{"compound": "zinc blende Si₀.₅Ge₀.₅", "space_group": "F4̄3m", "system": "(111) in-plane biaxial strain of +2.4%", "method": "PET-OMAD-S (machine-learned potential)", "cell volume per atom [A^3/atom]": 22}
{"compound": "AlOCl", "space_group": "Pmmn", "method": "r2SCAN+D3(BJ)", "cell volume per atom [A^3/atom]": 15, "measured": "volume 16.71 Å³/atom (diffraction)"}
{"compound": "indium aluminum molybdenum oxide InAlMo₂O₈", "space_group": "P3̄m1", "system": "(0001) in-plane biaxial strain of +0.5%", "method": "GGA-PBEsol", "cell volume per atom [A^3/atom]": 16}
{"compound": "intermetallic Ti₈CuAgZn₂", "space_group": "I4/mmm", "method": "r2SCAN+D3(BJ)", "cell volume per atom [A^3/atom]": 16}
{"compound": "intermetallic BaSrMg₄Ag₆", "space_group": "P6/mmm", "method": "PET-OMat-S (machine-learned potential)", "cell volume per atom [A^3/atom]": 24}
{"compound": "magnesium zinc oxide Mg₂ZnO₃", "space_group": "I4/mmm", "method": "TM", "cell volume per atom [A^3/atom]": 10}
{"compound": "AlYOSe₂", "space_group": "P4/nmm", "method": "HISS+SOC", "cell volume per atom [A^3/atom]": 19}
{"compound": "HfIrGe", "space_group": "P-6m2", "method": "optB88-vdW", "cell volume per atom [A^3/atom]": 17}
{"compound": "GaIn₃P₃As", "space_group": "Amm2", "method": "r2SCAN+rVV10", "cell volume per atom [A^3/atom]": 25}
{"compound": "ScMoN3", "space_group": "Ama2", "system": "+4.5% biaxial strain in the (100) plane", "method": "HSE", "cell volume per atom [A^3/atom]": 14}
{"compound": "intermetallic W₃Mn", "space_group": "Cmmm", "method": "HSE", "remark": "doubtful", "cell volume per atom [A^3/atom]": 16}
{"compound": "cesium mercury indium fluoride CsHgInF₆", "space_group": "P312", "method": "r²SCAN", "cell volume per atom [A^3/atom]": 22}
{"compound": "intermetallic Y₄NiCu₃", "space_group": "P4/mmm", "method": "optB86b-vdW", "cell volume per atom [A^3/atom]": 20}
{"compound": "Zn₄Cd₂S₃Se₃", "space_group": "P3m1", "system": "(101̄0) in-plane biaxial strain of +1%", "method": "r²SCAN", "cell volume per atom [A^3/atom]": 23}
{"compound": "AlGa₂NP₂", "space_group": "I4̄m2", "system": "(001) in-plane biaxial strain of -2.4%", "method": "PET-OMAD-S (machine-learned potential)", "cell volume per atom [A^3/atom]": 17}
{"compound": "CdAs2", "space_group": "I4122", "method": "SCAN", "cell volume per atom [A^3/atom]": 25}
{"compound": "strontium nickel zinc nitride Sr₂NiZnN", "space_group": "P4/mmm", "method": "MS-B86bl", "cell volume per atom [A^3/atom]": 22}
{"compound": "In4GeSb2Te", "space_group": "I-42m", "method": "GGA-PBEsol", "cell volume per atom [A^3/atom]": 33}
{"compound": "ScGaCo2", "space_group": "I4/mmm", "method": "HSE", "cell volume per atom [A^3/atom]": 13}
{"compound": "barium platinum arsenide BaPt₂As", "space_group": "I4̄2d", "system": "under 1 GPa", "method": "r²SCAN", "cell volume per atom [A^3/atom]": 27}
{"compound": "Cd₂Mg₂Se₂TeS", "space_group": "P1", "method": "mBEEF", "cell volume per atom [A^3/atom]": 28}
{"compound": "CaB₂S₄", "space_group": "Cccm", "method": "r2SCAN+rVV10", "cell volume per atom [A^3/atom]": 18}
{"compound": "niobium chromium carbide Nb₃CrC₄", "space_group": "Pm3̄m", "system": "(001) in-plane biaxial strain of -1%", "method": "AM05", "cell volume per atom [A^3/atom]": 10}
{"compound": "ordered LaP₀.₅Sb₀.₅", "space_group": "P4/mmm", "method": "TM", "cell volume per atom [A^3/atom]": 31}
{"compound": "intermetallic Ni₇Al", "space_group": "I4/mmm", "system": "(100) in-plane biaxial strain of +0.75%", "method": "EAM (force field)", "cell volume per atom [A^3/atom]": 11}
{"compound": "intermetallic Nb₂RuMo", "space_group": "C2/m", "method": "GGA-PBEsol", "cell volume per atom [A^3/atom]": 16}
{"compound": "S", "space_group": "Cmme", "system": "at 4 GPa", "method": "r2SCAN+D3(BJ)", "cell volume per atom [A^3/atom]": 21, "measured": "S (Fddd) at ambient pressure: volume 25.76 Å³/atom (298 K, diffraction)"}
{"compound": "BiLaO₂Se", "space_group": "I4mm", "method": "r²SCAN", "cell volume per atom [A^3/atom]": 20}
{"compound": "Ca2Al4Se3S5", "space_group": "P1", "method": "r²SCAN", "cell volume per atom [A^3/atom]": 23}
{"compound": "RuW₂MoCN", "space_group": "Imm2", "method": "GGA-PBEsol", "cell volume per atom [A^3/atom]": 12}
{"compound": "Sr4ZnCdBi4", "space_group": "Cm", "method": "HSE", "cell volume per atom [A^3/atom]": 35}
{"compound": "ZnSb2", "space_group": "Pna21", "method": "GAM", "cell volume per atom [A^3/atom]": 34}